C1 O3 Sr1 [#167], on the lattice of CaCO3 by PBEsol (remark: without LO-TO splitting) => top optical phonon 1517 cm⁻¹ [experiment: unstrained C1 O3 Sr1 (Pnma): highest zone-centre phonon = 1546 cm⁻¹ (298 K, Raman spectroscopy)]
Cd5 Hg1 Se2 Te4 [#156] by PET-OMat-S (machine-learned potential) (remark: without LO-TO splitting) => top optical phonon 176 cm⁻¹